Compound  Symmetry  Case  Method  Remark  Result  experiment
HfZrSe4  P-3m1  -  r²SCAN  -  theoretical band-gap energy 0.41 eV  -
SrTlMn2F7  Imma  -  PBE+U  -  max. atomic spin moment m_s 4.680 μ_B  -
ZrO2  P42/nmc  -  rigid-ion Morse (force field)  doubtful  V/N 11.0 Å^3/atom  volume = 11.16 Å³/atom (diffraction)
MgZn₂S₂Se  P3m1, #156  -  PET-OMAD-S+D3(BJ) (machine-learned potential)  -  K_0 69 GPa  -
SrAlGeH  P3m1, #156  -  PBEsol  -  V/N 18.8 Å^3/atom  -
InGaO3  P63/mmc  +0.8% biaxial strain in the (0001) plane  PBE0@PBE  -  theoretical smallest direct gap 3.685 eV  unstrained InGaO3 (β-Ga2O3 type, C2/m): band gap = 3.3 eV (approximate)
TiO₂  P4₂/nmc, #137  -  PBEsol  -  V/N 9.7 Å^3/atom  TiO2 (P42/mnm): volume = 10.41 Å³/atom (diffraction)
CuInSnO₄  Pmc2₁, #26  -  PBEsol  doubtful: it includes the strain energy of another functional's geometry  ΔH_f -1.29 eV atom⁻¹  -